IrLaGe3 (I4mm)
functional: GGA-PBEsol
density: 9.321 g/cm^3
average nearest-neighbor distance: 2.580 Å
lattice parameter a: 4.414 Å
c-axis length: 10.04 Å
mean distance between the Ge site and its first-shell neighbors: 2.605 Å
experiment: a = 4.434 Å (single crystal, 300 K, single-crystal X-ray diffraction)

PtHf2S4Se2 (P3m1)
functional: rVV10
remark: without LO-TO splitting
maximum zone-center phonon frequency (no LO-TO splitting): 310 cm-1

Na2Li2SnO4 (C2/m), +1.5% uniaxial strain along [100]
functional: HSE
calculated band gap E_g: 3.82 eV

NbAgNa2O4 (I-42m)
functional: GAM
lowest optical phonon frequency at Γ (imaginary shown as negative): 53.82 cm-1
mean electronic dielectric constant ε_∞: 3.106
static refractive index n(0) averaged over directions: 1.762
optical anisotropy Δn (n_e − n_o): -0.165

Tl2CaBr4 (C2/m)
functional: r²SCAN
harmonic average of the effective mass of holes over crystal directions: 1.160 mₑ
arithmetic mean of the Voigt and Reuss shear moduli: 8.04 GPa
Young's modulus (Voigt–Reuss–Hill average): 19.89 GPa
Poisson's ratio from the Hill-averaged bulk and shear moduli: 0.237
longitudinal wave velocity of the polycrystalline aggregate: 2.106 km s⁻¹

Cd2InTlF4Cl2 (I4mm), external pressure of 1 GPa
functional: GW (G0W0 from HSE06)
calculated smallest valence-to-conduction band gap at the same k-point: 4.851 eV

Zn3BN3 (P4/mmm)
functional: r²SCAN
average volume per atom: 10.4 A^3/atom

CoSnO3 (R-3)
functional: GGA-PBEsol
calculated band gap E_g: 0.00 eV